| Compound | Symmetry | Case | expt. | Theory | Remark | Result |
|---|---|---|---|---|---|---|
| HgCdTeS | #160 | N interstitial (N$_{i}$) | - | the study of a defect (r2SCAN+rVV10, against HSE06's band edges) | - | defect formation energy (DFE) with E$_F$ at the center of the band gap, under defect-favoring growth conditions 3.87 eV; ΔE$_f$ of the interstitial (E$_F$ at mid-gap, μ of the pure element) 2.84 eV |
| Zr$_2$ZnN(0001) slab | #194 | sites: 1 | - | RPA, on RPBE's structures | - | ΔE_H* (RPA) -1.43 eV |
| Mg$_{15}$ZnS$_{16}$(1 0 0) slab | #229 | - | - | DFT-r2SCAN | - | γ$_{surf}$ 0.50 J/m^2 |
| CsCl-type CaPd(1 1 0) slab | - | - | - | DFT-r2SCAN | - | workfunction 3.10 eV |
| double perovskite Sr$_2$CaUO$_6$ | - | - | - | r2SCAN+rVV10 | - | elongation of the equilibrium morphology 1.05; equilibrium crystal shape (ECS) flatness 1.013; proportion of the equilibrium particle surface occupied by the dominant facet type 25 %; area-averaged γ of the equilibrium crystal shape (ECS) 1.27 J/m^2; formation energy of a 5-nanometer particle -3.287 eV per atom; equilibrium crystal shape (ECS) sphericity Ψ 0.95 |
| Ti$_2$GeSi | #11 | compare: elements | - | DFT (LDA) | - | V$_0$ (LDA) 14.65 A^3/atom; LDA formation energy -0.774 eV per atom |
| SrSbO$_2$Cl | #63 | - | - | r2SCAN+rVV10 | - | V/N 18.4 A^3/atom |
| zincospiroffite (Zn$_2$Te$_3$O$_8$) | - | - | formation enthalpy -1722 kJ/mol (powder, 298.15 K, acid-solution calorimetry in 5 N HCl) | DFT-r2SCAN | - | ΔH$_f$ -1.30 eV per atom |
| LiB$_6$ | #221 | - | - | DFT-r2SCAN | - | incompressibility 139 GPa |
| Hf$_3$SiN(1 3 0) slab | #63 | - | - | DFT-r2SCAN | - | γ$_{surf}$ 1.78 J/m^2 |
| MgCd$_3$Te$_4$ | #215 | Ag incorporated on the Mg sublattice (Ag$_{Mg}$) | - | r2SCAN+rVV10, against HSE06's band edges | - | acceptor level above the VBM 0.48 eV; trap depth of the deepest defect level, relative to the nearest band edge 0.48 eV; classical carrier capture barrier ΔE$_b$ 2.48 eV |
| Mn$_4$FeAl$_5$ | #83 | - | - | DFT-r2SCAN | - | ΔH$_f$ -0.31 eV per atom |
| thortveitite-type Cd$_2$As$_2$O$_7$ | - | carriers: holes | - | DFT-HSE06 | - | smallest eigenvalue of the HSE06 hole effective mass tensor 0.95 mₑ; largest principal hole effective mass (HSE06) 8.81 mₑ; assured hole DOS mass m$_{dh}$ calculated with the HSE06 hybrid functional 2.26 mₑ; N$_v$*K* for holes (HSE06) 2.2; assured hole Fermi surface complexity factor (HSE06) 2.0; smallest HSE06-calculated vertical energy distance from the hole band to the next band near the VB edge 0.38 eV |
| Sc5Au4Tl | P4/mmm | - | - | DFT-r2SCAN | - | total magnetic moment per atom 0.00 Bohr magnetons per atom |
| MgBeSn$_2$P$_4$(1 2 3) slab | #82 | - | - | r2SCAN+rVV10 | may be polar | γ$_{surf}$ 1.11 J/m^2 |
| Zr$_{10}$Hg$_3$Sb$_3$ | #189 | - | - | DFT-r2SCAN | - | elongation of the equilibrium morphology 1; equilibrium crystal shape (ECS) flatness 1.06; proportion of the equilibrium particle surface occupied by the dominant facet type 37.1 %; area-averaged γ of the equilibrium crystal shape (ECS) 1.51 J/m^2; formation energy of a 5-nanometer particle -0.261 eV per atom; equilibrium crystal shape (ECS) sphericity Ψ 0.96 |
| Fe$_8$Al(1 0 1) slab | #139 | - | - | DFT-r2SCAN | - | γ$_{surf}$ 2.34 J/m^2 |
| Al$_4$SbAs$_3$ | #215 | F incorporated on the As sublattice (F$_{As}$) | - | the study of a defect in HSE06 (with r2SCAN+rVV10's lattice and size correction) | - | depth of the defect donor level from the conduction band edge (HSE06 hybrid functional) 0.87 eV; deepest defect level from the nearest band edge (HSE06) 0.52 eV |
| V$_2$AlN | #194 | treated as non-magnetic | - | r2SCAN+rVV10 | - | incompressibility 194 GPa |
| Hf3ZrN4 | P-6m2 | - | - | DFT-r2SCAN | - | incompressibility 268 GPa |
| PbPtS | P213 | - | - | DFT-r2SCAN | - | density 11.70 g/cm^3; decomposition energy ΔE$_d$ (compound minus competing phases) 54 meV atom⁻¹; E$_{coh}$ 4.28 eV per atom |
| luzonite-type In$_3$GaAs$_4$(1 1 0) slab | #215 | - | - | r2SCAN+rVV10 | - | γ$_{surf}$ 0.71 J/m^2 |
| HgC$_4$N$_2$H$_4$Br$_2$ | #12 | - | - | r2SCAN+D4 | - | ΔH$_f$ -0.10 eV per atom |
| Bi$_7$AlGe$_8$Te$_{20}$ | #156 | - | - | r2SCAN+D4 | - | total magnetic moment per atom 0.00 Bohr magnetons per atom |